Calculated properties

| Crystal | Symmetry | System | Theory | Remark | net magnetic moment μ [Bohr magnetons per atom] | measured |
|---|---|---|---|---|---|---|
| Mn3NSn | No. 166 | +2.4% biaxial strain in the (0001) plane | DFT (r2SCAN) | - | 0.00 | unstrained Mn3NSn (perovskite, Pm-3m): saturation moment per atom = 0.396 μB (ferromagnetic, per Mn atom) |
| LiMnAsO4 | I-4 | +1.6% uniaxial strain along [001] | DFT-PBE | - | 0.71 | - |
| Co9FeMnPt | No. 156 | -1% biaxial strain in the (0001) plane | DFT-PBE | - | 1.71 | - |
| Co3GdSi2 | No. 74 | - | PBE+U | - | 1.17 | - |
| MnFe2Ge | Fm-3m | - | DFT (LDA) | - | 0.75 | MnFe2Ge (hexagonal DO19, P63/mmc): saturation moment per atom = 1.255 μB (5 K, vibrating sample magnetometry) |
| Co3Fe | No. 123 | -1% biaxial strain in the (001) plane | DFT-PBEsol | - | 1.80 | - |
| Co6GeSiTa | No. 174 | - | DFT (r2SCAN) | - | 0.55 | - |
| Fe3Ni3Cd2C2 | P4mm | - | DFT-PBE | doubtful | 0.52 | - |
| orthorhombic lutetium chromite | - | - | PBE+U | - | 0.00 | - |
| MnNi2Zn | No. 47 | +4.5% shear strain between [010] and [100] | DFT-PBEsol | - | 1.09 | - |
| Cu2ZnSnO4 | P-3m1 | -2.4% biaxial strain in the (0001) plane | PBE+U | doubtful: the smearing may have much effect on the result | 0.00 | - |
| TiMnGa2 | Cmmm | +2.25% biaxial strain in the (001) plane, other dimensions held | DFT (LDA) | - | 0.55 | - |
| L12 Fe3Ga | - | spins alternating (111) planes | DFT-PBEsol | - | 0.00 | - |
| CoMn | No. 221 | -1.5% biaxial strain in the (111) plane | SCAN | - | 2.06 | - |
| CoMn2O6W | No. 146 | - | PBE+U | - | 0.70 | - |
| Eu3Ge2Pd4Si2 | No. 71 | - | PBE+U | - | 1.95 | - |
| CdMnTe2 | P-3m1 | - | LDA (VWN) | - | 1.06 | - |
| Sr3Mn2O6 | R-3c | - | DFT (r2SCAN) | - | 0.18 | - |
| O6RuSr2Zr | No. 87 | at 1.5 GPa | DFT-PBE | - | 0.20 | - |
| Cu4Si6V2Zr | No. 139 | - | DFT-PBE | - | 0.00 | - |
| manganese(II) telluride | No. 194 | - | PW91 | not the ground state | 1.86 | - |
| manganese monoxide | No. 166 | - | SCAN | - | 0.00 | - |
| KS2V | No. 160 | - | vdW-DF2 | - | 0.50 | - |
| L10 FeNi | - | - | WC | - | 1.63 | Fe0.5Ni0.5 (alloy, Fm-3m): saturation moment per atom = 1.65 μB (magnetisation) |
| iron diboride | No. 191 | +1.2% uniaxial strain along [0001] | DFT-PBEsol | - | 0.21 | - |
| thiospinel copper thiochromite | - | started as I41/amd | DFT-PBEsol | - | 0.72 | saturation moment per atom = 0.654 μB (spinel, 4 K) |
| Mn3O9Sn2 | No. 9 | - | DFT (r2SCAN) | - | 0.64 | - |
| Co3Pd | No. 166 | - | WC | - | 1.36 | - |
| Co3Al2GeO8 | Imm2 | -2.25% uniaxial strain along [100], other dimensions held | hybrid DFT (HSE06) | - | 0.21 | - |
| Li2MnTa3O8 | R3m | +3% uniaxial strain along [0001] | rSCAN | - | 0.33 | - |
| FeNiPtTa | No. 99 | - | DFT-PBEsol | - | 0.86 | - |
| FeMnNi | No. 8 | - | SCAN | - | 0.00 | - |